First-principles data

Formula & Symmetry & System & experimental value & Method & Result \\
\hline
CuSn$_4$ & Ccce & - & - & PET-OMat-S (machine-learned potential) & V/N 25.0 A^3/atom \\
Sb$_2$Se$_2$Te & R-3m & - & Sb2Se2Te (R3m): volume = 28.79 Å³/atom (diffraction) & PBE+D3(BJ) & V/N 27.7 A^3/atom \\
Sc2ZnAl & Fm-3m & neutral Zn vacancy, 32-atom cell, from the pure elements & - & PET-MAD-S 1.6 (machine-learned potential) & formation energy E$_f$ 1.57 eV \\
YHf2Zr & Pmm2 & W substituting for Hf (next to 6 Hf, 2 Y and 4 Zr), 25% W & - & DFT-PBE & electronic density of states near the Fermi level (within about 0.4 eV) 1.195 states/eV per atom \\
LiCaMg$_2$ & P4/mmm & - & - & DFT-PBE & average electron speed at the Fermi level 5.431 10⁵ m/s; G$_H$ 17.04 GPa; Hill-averaged Young's modulus 41.68 GPa; C$_{11}$ 39.28 GPa; C$_{12}$ 14.05 GPa; C$_{13}$ 20.02 GPa \\
PtNi$_3$(1 0 0) & C2/m & 8.5 Å thick film & - & DFT-PBE & vacuum work function 5.22 eV \\
OsZr & Pm-3m & - & - & rev-vdW-DF2 & electronic density of states near the Fermi level (within about 0.4 eV) 0.233 states/eV per atom \\
zinc-blende AlP & F-43m & (110) surface, 9.7 Å film & bulk AlP (F-43m): band gap = 2.45 eV (300 K, indirect absorption edge) & HSE06@PBE & theoretical band-gap energy 1.68 eV \\